crystal	space group	case	method	remark	volume [Å³/atom]	experiment
zinc-blende aluminium phosphide	F-43m, no. 216	-	PBE+D4	-	20.2	-
HfZrMo2N4	P4/mmm	-	MACE-MPA-0 (machine-learned potential)	-	11.2	-
Ni3N (trinickel nitride)	P6_322, no. 182	-	MACE-MPA-0 (machine-learned potential)	-	9.6	-
B2 TiRu	Pm-3m, no. 221	-	DFT (PBE)	-	14.6	volume = 14.47 Å³/atom (diffraction)
BaCO3	R3m	+4.5% uniaxial strain along [0001]	DFT (PBEsol)	-	15.1	unstrained BaCO3 (Pnma): volume = 15.23 Å³/atom (diffraction)
4H-Ag	P63/mmc	at 7.5 GPa	SCC-DFTB (tight binding)	-	18.1	Ag (P63/mmc) at ambient pressure: volume = 18.04 Å³/atom (diffraction)
MgTe (magnesium telluride)	F-43m, no. 216	-	PET-OMAD-S (machine-learned potential)	-	33.4	MgTe (P63mc): volume = 32.42 Å³/atom (diffraction)
Sc2SeN	P4/mmm	-	PET-OMAD-S (machine-learned potential)	-	15.4	-
rock-salt RbF	Fm-3m	at 1 GPa	DFT (PBEsol)	-	21.3	RbF (Fm-3m) at ambient pressure: volume = 22.43 Å³/atom (diffraction)
Li2CuSb	F-43m, no. 216	-2% [111] uniaxial strain	DFT (PBEsol)	-	15.0	-
NiCuAl2	P4/mmm, no. 123	-	revPBE	-	12.8	-
ε-hafnium(II) hydride	-	-	DFT-LDA	-	8.3	volume = 8.79 Å³/atom (diffraction)
half-Heusler MgPtSb	F-43m, no. 216	-	r2SCAN meta-GGA	-	20.7	-
C (carbon)	R-3m, no. 166	-4.5% biaxial strain parallel to (0001)	DFT-LDA	-	8.0	unstrained C (Fd-3m): volume = 5.67 Å³/atom (313 K, diffraction)
Be (beryllium)	P6_3/mmc, no. 194	-1.2% [0001] uniaxial strain	optB88-vdW	-	7.9	unstrained Be (P63/mmc): volume = 8.11 Å³/atom (diffraction)
HfSiC2	P-4m2, no. 115	-3% [100] uniaxial strain	SCAN	-	12.8	-
CuTaW2	P4mm, no. 99	-	EAM (force field)	doubtful: it relaxed to a cell whose proportions differ from the given one's by over 8%	15.5	-
cubic scandium mononitride	-	+1.5% biaxial strain parallel to (001)	SevenNet-l3i5 (machine-learned potential)	-	11.7	unstrained ScN (Fm-3m): volume = 10.94 Å³/atom (diffraction)
Ir (iridium)	-	-	r2SCAN meta-GGA	-	14.2	volume = 14.15 Å³/atom (diffraction)
K2S (dipotassium sulfide)	Fm-3m, no. 225	-	vdW-DF2	-	34.4	volume = 33.65 Å³/atom (diffraction)
GaAs (gallium(III) arsenide)	-	-1.2% [110] uniaxial strain	PET-OMat-S (machine-learned potential)	-	23.7	unstrained GaAs (F-43m): volume = 22.59 Å³/atom (diffraction)
rock-salt ScS	Fm-3m	at 2.5 GPa	DFT (PBEsol)	-	16.7	ScS (Fm-3m) at ambient pressure: volume = 17.23 Å³/atom (diffraction)
AuPd2In	P-3m1, no. 164	-	AM05	-	16.8	-
CaO (calcia)	-	-	r2SCAN meta-GGA	-	13.9	volume = 13.91 Å³/atom (diffraction)
Al3N2P	P3m1	-	DFT (PBE)	-	13.6	-
ScAuGe	P6_3mc, no. 186	-1.5% biaxial strain parallel to (0001)	PET-OMat-S (machine-learned potential)	-	18.6	unstrained ScAuGe (P63mc): volume = 18.34 Å³/atom (diffraction)
Cu3Au-type Pt3Sn	-	-	DFT (PBE)	-	16.9	volume = 16.00 Å³/atom (diffraction)
Cd3HgS4	P-4m2	-	DFT (PBE)	-	26.4	-
TiS	P-6m2	-	DFT (PBE)	-	14.9	TiS (R-3m): volume = 14.86 Å³/atom (diffraction)
wurtzite mercuric sulfide	-	-	DFT (PBEsol)	-	25.5	HgS (F-43m): volume = 25.05 Å³/atom (diffraction)
MgSnN2 (magnesium tin nitride)	R-3m, no. 166	-	PET-OMat-S (machine-learned potential)	-	11.6	-
anti-NiAs-type niobium mononitride	-	-	DFT (PBE)	-	10.9	volume = 10.55 Å³/atom (diffraction)